Simulation summary

Q: What does PBEsol give for KHgSb in P63/mmc?
A: The V/N is 33.5 Å³/atom.

Q: What does r2SCAN+D3(BJ) give for zinc-blende AlP in F-43m?
A: The V/N is 20.2 Å³/atom.

Q: What does LDA give for Na₂TaNbO₆ in R3, #146?
A: The V/N is 11.5 Å³/atom.

Q: What does PBEsol give for Al4BAs5 in Imm2?
A: The V/N is 20.9 Å³/atom.

Q: What does MACE-MPA-0+D3(BJ) (machine-learned potential) give for Cu3In2AlO6 in C2/m?
A: The V/N is 12.7 Å³/atom.

Task: estimate the LDA result for InGa₂As₃ in Imm2, #44.
Answer: V/N 23.8 Å³/atom

Q: What does r²SCAN give for BiPO₄ in Cmcm, #63?
A: The V/N is 13.4 Å³/atom.
Experiment gives BiPO4 (P21/m) a volume of 13.44 Å³/atom (diffraction).

Task: estimate the PBE result for TaMoN in P4/nmm.
Answer: V/N 12.5 Å³/atom
Measurements on it find a volume of 12.34 Å³/atom (diffraction).

Q: What does PBEsol give for PbZr₃O₈ in Cmmm, #65?
A: The V/N is 13.1 Å³/atom.

Q: What does SevenNet-l3i5 (machine-learned potential) give for Fe₆AlInC₂ in Fm3̄m, #225?
A: The V/N is 11.0 Å³/atom.

Task: estimate the MACE-MPA-0 (machine-learned potential) result for BaCaGa4P4 in P-3m1.
Answer: V/N 22.6 Å³/atom

Q: What does PBE give for MgZn₃S₄ in P4̄3m, #215?
A: The V/N is 20.9 Å³/atom.